Calculated properties

According to DFT-PBEsol, CaAg$_2$AlS$_4$ (I$\bar{4}$2m, no. 121) (remark: doubtful: the average over energy may be far from the value at the Fermi level itself, and can even change the other way) has a DOS within ~0.2 eV of E$_F$ of 0.314 states/eV per atom.
At the DFT-PBEsol level, LiLuS2 (R-3m) shows a n$_∞$ (orientational average) of 2.514 and a birefringence (n$_e$ − n$_o$) of -0.263.
At the GLLB-SC level, Al$_2$BAs$_3$ (P3m1, no. 156) (external pressure of 4.5 GPa) shows a computed lowest direct bandgap of 0.989 eV.
According to optPBE-vdW, Hf5Pt3 (P-4m2) (+2% uniaxial strain along [001]) has a DOS within ~0.2 eV of E$_F$ of 0.751 states/eV per atom, a total energy per atom referenced to zero strain of 6.201 meV/atom and a longitudinal stress in uniaxial tension (+) or compression (−) of 4.999 GPa.
According to DFT (LDA), Hg$_3$Mn$_3$Se$_4$Te$_2$ (P3m1, no. 156) (remark: not the ground state) has a magnetization M of 1.22 μ_B/atom.
At the PET-OMAD-S (machine-learned potential) level, Ga$_2$AlP$_2$As (Imm2, no. 44) (+1% biaxial strain parallel to (010)) shows a mean κ$_{lat}$ (T = 300 K) of 30.84 W m⁻¹ K⁻¹ and an isotopically pure lattice thermal conductivity κ$_{pure}$ at 300 K, averaged over x, y and z of 31.46 W m⁻¹ K⁻¹.
According to DFT-PBEsol, LaPbSbO$_6$ (P312, no. 149) (+2% biaxial strain parallel to (11$\bar{2}$0)) (remark: without LO-TO splitting) has a highest phonon wavenumber at q = 0 (without LO–TO splitting) of 623 cm⁻¹.
At the DFT-PBEsol level, SrCaO2 (R-3m) shows an elastic stiffness constant C$_{13}$ of 60.71 GPa, an elastic stiffness constant C$_{33}$ of 191.9 GPa, an elastic stiffness constant C$_{44}$ of 71.37 GPa, a ν$_{VRH}$ of 0.233, a polycrystalline longitudinal elastic wave velocity v$_l$ of 6.646 km/s and a speed of sound (shear waves, polycrystal) of 3.921 km/s.
At the HSE06+D3(BJ) level, Gd$_2$In$_2$Se$_5$S (Cm, no. 8) shows a magnetization M of 1.40 μ_B/atom.
At the DFT-r2SCAN level, rhombohedral Cd5SSeTe3 (R3m, no. 160) shows a formation energy of -0.62 eV per atom.
At the DFT-r2SCAN level, Al4NSb3 (I-42m) (+4.5% uniaxial strain along [110]) shows an atomic volume of 23.3 Å^3/atom.
According to optB88-vdW, IrB$_4$ (R$\bar{3}$m, no. 166) (fixed NiB$_4$ cell) has a computed electronic band gap of 0.00 eV.
At the MACE-MPA-0 (machine-learned potential) level, Y$_6$PdPtAg$_4$ (I4/mmm, no. 139) shows a speed of sound (shear waves, polycrystal) of 2.006 km/s and a Debye temperature Θ$_D$ from the average sound velocity of 233.5 K.
According to DFT-r2SCAN, MgLa$_2$TiO$_6$ (C2/m, no. 12) has an atomic volume of 12.1 Å^3/atom. Experiment gives MgLa2TiO6 (P21/c) a volume of 12.10 Å³/atom (diffraction).
According to HISS, La$_3$RuZn$_2$ (P4/mmm, no. 123) has a computed electronic band gap of 0.00 eV.
At the DFT-r2SCAN level, Mo$_2$RhCo (Pmmm, no. 47) shows a length of lattice vector a of 2.685 Å, a unit-cell edge length b of 3.791 Å, a unit cell dimension c of 5.356 Å, a volumetric mass density of 10.77 g/cm³, a ⟨d$_{NN}$⟩ of 2.616 Å and a shortest bond length from Co to its first coordination sphere of 2.654 Å.
At the PET-OMAD-S (machine-learned potential) level, PdSnS2 (R-3m) (remark: without LO-TO splitting) shows a highest phonon wavenumber at q = 0 (without LO–TO splitting) of 260 cm⁻¹.
According to DFT-HSE06, Cs$_2$KRbAu$_2$P$_2$ (Pm, no. 6) has a computed electronic band gap of 1.57 eV.
According to DFT-PBEsol, MgZn$_2$SeTe$_2$ (P3m1, no. 156) (+1.2% [0001] uniaxial strain) has an atomic volume of 27.8 Å^3/atom.
At the SevenNet-0+D3(BJ) (machine-learned potential) level, HgIn4As4S (R3m) (on the lattice of HgIn4P4S) shows a lowest ω$_{opt}$(Γ) (< 0 if imaginary) of 12.45 cm⁻¹.
According to DFT-r2SCAN, BaSr4Te5 (C2/m) has a speed of sound (shear waves, polycrystal) of 2.104 km/s and a Debye temperature Θ$_D$ from the average sound velocity of 204.9 K.
According to DFT-PBEsol, YIrAl (P$\bar{6}$2m, no. 189) has a room-temperature resistivity of 74.4 μΩ cm.
At the PET-OMat-S+D3(BJ) (machine-learned potential) level, ordered CaSe$_{0.8}$Te$_{0.2}$ (Immm, no. 71) shows an atomic volume of 26.5 Å^3/atom.
At the DFT-HSE06 level, AgCuIn$_2$Se$_4$ (I$\bar{4}$, no. 82) shows an atomic volume of 26.5 Å^3/atom.
According to DFT-r2SCAN, Ba$_4$N$_2$HBr (R$\bar{3}$m, no. 166) (+1.5% biaxial strain parallel to (0001)) has a static ε$_r$ of 64.3.
According to DFT-PBEsol, Be3MgSeTe3 (R3m) has an elastic stiffness constant C$_{13}$ of 28.34 GPa, an elastic stiffness constant C$_{33}$ of 123.8 GPa, an elastic stiffness constant C$_{44}$ of 18.54 GPa, a ν$_{VRH}$ of 0.287, a polycrystalline longitudinal elastic wave velocity v$_l$ of 4.423 km/s and a speed of sound (shear waves, polycrystal) of 2.417 km/s.
At the DFT-HSE06 level, YHfN2 (R-3m) shows a computed electronic band gap of 0.00 eV.
At the DFT-r2SCAN level, V$_2$SiMoC$_4$ (P3m1, no. 156) (-0.5% biaxial strain parallel to (0001)) shows an atomic volume of 11.4 Å^3/atom.
According to DFT-HSE06, Cu$_2$Te (P4$_3$2$_1$2, no. 96) (remark: doubtful: it relaxed to a cell whose proportions differ from the given one's by over 8%) has an atomic volume of 20.2 Å^3/atom.
At the PBEsol+SOC level, CuAgZnIn (F-43m) (remark: doubtful) shows a mean Fermi speed of 14.54 10⁵ m/s.
At the TM level, CuO (P4$_2$/mmc, no. 131) (-1.6% [100] uniaxial strain) shows a DOS within ~0.2 eV of E$_F$ of 0.567 states/eV per atom, a mean Fermi speed of 2.932 10⁵ m/s, a total energy per atom referenced to zero strain of 1.776 meV/atom and a longitudinal stress in uniaxial tension (+) or compression (−) of -2.494 GPa.
According to vdW-DF2, SrCaSn2S4 (P2/m) has a formation energy of -1.50 eV per atom.